Simulation summary

VFeO3 (R3c) was studied in LDA (remark: doubtful: it includes the strain energy of another functional's geometry), where its ΔE_f equals -2.08 eV/atom.
Within r²SCAN, trigonal Na2ThP2 (P-3m1, No. 164) is found to have a ΔE_f of -1.05 eV/atom.
Within PBEsol, PbGe3Se2Te2 (Cm) is found to have a ΔE_f of -0.22 eV/atom.
orthorhombic KScTi2O6 (Imm2, No. 44) was studied in r²SCAN, where its ΔE_f equals -3.19 eV/atom.
tetragonal La4CuZn (P4/mmm, No. 123) was studied in BEEF-vdW, where its ΔE_f equals -0.17 eV/atom.
orthorhombic MgZn3Te2SSe (Amm2, No. 38) was studied in HSE06, where its ΔE_f equals -0.86 eV/atom.
Within PBEsol, tetragonal CsMgH2F (P4/mmm, No. 123) is found to have a ΔE_f of -1.22 eV/atom.
hexagonal CaRh3GaGe (P-6m2, No. 187) was studied in PBEsol, where its ΔE_f equals -0.68 eV/atom.
Cu5Si (P-62m) was studied in LDA (remark: doubtful: it includes the strain energy of another functional's geometry), where its ΔE_f equals -0.08 eV/atom.
Within PBEsol, KRb2InF4 (Pm) is found to have a ΔE_f of -2.41 eV/atom.
Within vdW-DF-C09, Sc4As3Te (Cmmm) (remark: doubtful: it includes the strain energy of another functional's geometry) is found to have a ΔE_f of -1.45 eV/atom.
CuAgCdSnSSe3 (P1) was studied in r2SCAN+D3(BJ) (remark: doubtful: it includes the strain energy of another functional's geometry), where its ΔE_f equals -0.44 eV/atom.
rhombohedral NaLi2BiI6 (R3, No. 146) was studied in r²SCAN, where its ΔE_f equals -1.18 eV/atom.
Within r2SCAN+D4, trigonal Cs6OS2 (P-3m1, No. 164) is found to have a ΔE_f of -1.20 eV/atom.
Within PBEsol, trigonal Hf2W3CN4 (P3m1, No. 156) is found to have a ΔE_f of -0.83 eV/atom.
Within PBEsol, tetragonal Sc2TiGeN (P4/mmm, No. 123) is found to have a ΔE_f of -1.19 eV/atom.
Within r2SCAN+SOC, monoclinic BaSrPtBr (P21/m, No. 11) is found to have a ΔE_f of -1.45 eV/atom.
Within HSE06, L21 MnNi2Al (remark: doubtful) is found to have a ΔE_f of -0.57 eV/atom. In experiments on MnNi2Al (alloy, Pm-3m), the formation enthalpy is -128 kJ/mol (high-temperature direct reaction calorimetry).
orthorhombic BeCd4SeTe4 (Imm2, No. 44) was studied in LDA (remark: doubtful: it includes the strain energy of another functional's geometry), where its ΔE_f equals -0.34 eV/atom.
Within r²SCAN, monoclinic Be2Zn2SeTe3 (Cm, No. 8) is found to have a ΔE_f of -0.58 eV/atom.
Within r²SCAN, Pd4AlGa3 (Im-3m) is found to have a ΔE_f of -0.64 eV/atom.
Within vdW-DF3-opt2, RbZnGaBr6 (P312) is found to have a ΔE_f of -1.22 eV/atom.
hexagonal BaAu (P63/mmc, No. 194) was studied in optB88-vdW, where its ΔE_f equals -0.63 eV/atom.
orthorhombic Y2Sc2InN5 (Immm, No. 71) was studied in LDA (remark: doubtful: it includes the strain energy of another functional's geometry), where its ΔE_f equals -1.77 eV/atom.